Calculated properties

## CuNi7 [Fm-3m]
PBEsol results
unit cell dimension a: 6.947 Å
mass density: 9.400 g/cm³
⟨dNN⟩: 2.456 Å

## VBC [P-6m2]
LDA results
unit cell dimension a: 2.752 Å
c-axis lattice parameter: 3.334 Å
mass density: 5.602 g/cm³
⟨dNN⟩: 1.827 Å
minimum distance from B to its nearest neighbors: 1.589 Å
longest center-to-vertex distance in the B coordination polyhedron: 1.589 Å

## Ta2NbN3 [P-6], -1% biaxial strain in the (0001) plane
PBEsol results
unit cell dimension a: 5.135 Å
c-axis lattice parameter: 2.911 Å
mass density: 12.41 g/cm³
⟨dNN⟩: 2.063 Å
minimum distance from Ta to its nearest neighbors: 2.020 Å
longest center-to-vertex distance in the Ta coordination polyhedron: 2.142 Å

## CdBe₃S₂Se₂ [P3m1], at a pressure of 8 GPa
PBE results
unit cell dimension a: 3.552 Å
c-axis lattice parameter: 12.26 Å
mass density: 4.481 g/cm³
⟨dNN⟩: 2.164 Å
⟨dNN⟩ (Be site, 4-fold coordination): 2.147 Å

## Ta₂Nb₂CN₃ [Cm], uniaxial strain ε = -1.5% along [100]
r2SCAN results
unit cell dimension a: 10.24 Å
b: 3.133 Å
c-axis lattice parameter: 5.481 Å
mass density: 11.51 g/cm³
⟨dNN⟩: 2.155 Å
minimum distance from N to its nearest neighbors: 2.166 Å

## FeBiI [Pmn2₁], uniaxial strain ε = -2.25% along [001]
PBEsol results
unit cell dimension a: 3.766 Å
b: 5.863 Å
c-axis lattice parameter: 6.372 Å
mass density: 9.247 g/cm³
⟨dNN⟩: 2.588 Å
minimum distance from Bi to its nearest neighbors: 2.593 Å

## ordered Hf₀.₁₂₅Ti₀.₈₇₅Si [Fmmm]
r2SCAN results
unit cell dimension a: 7.366 Å
b: 8.522 Å
c-axis lattice parameter: 15.14 Å
mass density: 5.160 g/cm³
⟨dNN⟩: 2.623 Å
minimum distance from Ti to its nearest neighbors: 2.591 Å

## KSrNbBiO6 [F-43m]
r2SCAN results
unit cell dimension a: 8.348 Å
mass density: 5.989 g/cm³
⟨dNN⟩: 2.194 Å

## CuInPI [I212121], +3% biaxial strain in the (100) plane
PBEsol results
unit cell dimension a: 5.518 Å
b: 6.190 Å
c-axis lattice parameter: 12.55 Å
mass density: 5.210 g/cm³
⟨dNN⟩: 2.434 Å
minimum distance from I to its nearest neighbors: 2.769 Å

## GaAl₂N₃ [P3m1], under biaxial strain of +0.5% in the (0001) plane
PBEsol results
unit cell dimension a: 3.151 Å
c-axis lattice parameter: 15.12 Å
mass density: 4.230 g/cm³
⟨dNN⟩: 1.909 Å
minimum distance from Al to its nearest neighbors: 1.900 Å
longest center-to-vertex distance in the Al coordination polyhedron: 1.909 Å

## Ti₃Co₅B₂ [P4/mbm]
PBE results
unit cell dimension a: 8.441 Å
c-axis lattice parameter: 3.046 Å
experiment: a = 8.489, c = 3.038 Å (diffraction)

## Si₂GeO₆ [C222]
r2SCAN results
unit cell dimension a: 5.120 Å
b: 9.025 Å
c-axis lattice parameter: 5.658 Å
mass density: 2.856 g/cm³
⟨dNN⟩: 1.623 Å
minimum distance from Si to its nearest neighbors: 1.607 Å

## ScAl₃O₆ [P3̄m1], under biaxial strain of -1% in the (0001) plane
PBEsol results
unit cell dimension a: 3.085 Å
c-axis lattice parameter: 11.66 Å
mass density: 3.834 g/cm³
⟨dNN⟩: 1.887 Å
minimum distance from Al to its nearest neighbors: 1.781 Å
longest center-to-vertex distance in the Al coordination polyhedron: 2.005 Å

## Zr₂Te₃ [R3̄], uniaxial strain ε = +1.5% along [0001]
PBEsol results
unit cell dimension a: 6.791 Å
c-axis lattice parameter: 20.43 Å
mass density: 6.902 g/cm³
⟨dNN⟩: 2.871 Å
minimum distance from Te to its nearest neighbors: 2.857 Å
longest center-to-vertex distance in the Te coordination polyhedron: 2.922 Å

## Cd2ZnSeTe2 [P3m1], +0.75% biaxial strain in the (0001) plane
PBEsol results
unit cell dimension a: 4.426 Å
c-axis lattice parameter: 10.73 Å
mass density: 5.693 g/cm³
⟨dNN⟩: 2.645 Å
minimum distance from Zn to its nearest neighbors: 2.627 Å
longest center-to-vertex distance in the Zn coordination polyhedron: 2.676 Å

## SnWO₅ [I4mm], at a pressure of 6 GPa
PBE results
unit cell dimension a: 5.314 Å
c-axis lattice parameter: 8.965 Å
mass density: 5.019 g/cm³
⟨dNN⟩: 1.851 Å
minimum distance from W to its nearest neighbors: 1.779 Å
longest center-to-vertex distance in the W coordination polyhedron: 1.858 Å

## ScInAlN3 [P3m1], -1% biaxial strain in the (0001) plane
PBEsol results
unit cell dimension a: 3.091 Å
c-axis lattice parameter: 7.646 Å
mass density: 6.006 g/cm³
⟨dNN⟩: 2.159 Å
minimum distance from Sc to its nearest neighbors: 2.193 Å
longest center-to-vertex distance in the Sc coordination polyhedron: 2.209 Å

## sodium zinc fluoride (NaZnF₃) [Cmcm], at a pressure of 16 GPa
PBE results
unit cell dimension a: 2.956 Å
b: 9.476 Å
c-axis lattice parameter: 7.254 Å
mass density: 4.753 g/cm³
⟨dNN⟩: 2.034 Å
⟨dNN⟩ (Na site, 6-fold coordination): 2.244 Å

## ordered Hf₀.₅Ti₀.₅O₂ [Pmc2₁]
r2SCAN results
unit cell dimension a: 3.860 Å
b: 9.331 Å
c-axis lattice parameter: 6.134 Å
mass density: 4.364 g/cm³
⟨dNN⟩: 1.893 Å
minimum distance from Hf to its nearest neighbors: 1.917 Å
experiment: Hf0.5Ti0.5O2 (Pbcn): density 7.21 g/cm³

## Ni₃Zn₃Sn₂ [Pmm2], uniaxial strain ε = +2% along [001]
PBE results
unit cell dimension a: 4.284 Å
b: 5.687 Å
c-axis lattice parameter: 4.997 Å
mass density: 8.314 g/cm³
⟨dNN⟩: 2.562 Å
minimum distance from Ni to its nearest neighbors: 2.488 Å

## Ga₂Al₂N₃As [Pm], uniaxial strain ε = +1% along [100]
PBEsol results
unit cell dimension a: 5.533 Å
b: 3.331 Å
c-axis lattice parameter: 5.833 Å
mass density: 4.794 g/cm³
⟨dNN⟩: 1.985 Å
minimum distance from Al to its nearest neighbors: 1.849 Å

## LaNdO₃ [P3m1]
LDA results
unit cell dimension a: 3.805 Å
c-axis lattice parameter: 5.924 Å
mass density: 7.404 g/cm³
⟨dNN⟩: 2.346 Å
minimum distance from O to its nearest neighbors: 2.265 Å
longest center-to-vertex distance in the O coordination polyhedron: 3.062 Å

## Cu2ZnSiS4 [Pmn21]
PBEsol results
unit cell dimension a: 7.284 Å
b: 6.373 Å
c-axis lattice parameter: 6.089 Å
mass density: 4.098 g/cm³
⟨dNN⟩: 2.199 Å
minimum distance from S to its nearest neighbors: 2.147 Å
experiment: a = 7.437, b = 6.4, c = 6.139 Å (296 K, diffraction, on the paper's own axes), density 3.94 g/cm³ (orthorhombic)

## fergusonite yttrium niobate [C2/c], uniaxial strain ε = -1.6% along [100]
PBEsol results
unit cell dimension a: 6.884 Å
b: 10.94 Å
c-axis lattice parameter: 5.035 Å
mass density: 5.659 g/cm³
⟨dNN⟩: 1.951 Å
minimum distance from O to its nearest neighbors: 1.853 Å
experiment: YNbO4 (C2/c): a = 7.645, b = 10.999, c = 5.317 Å (structure refinement by Weitzel & Schröcke, on the paper's own axes); unstrained YNbO4 (C2/c): density 5.52 g/cm³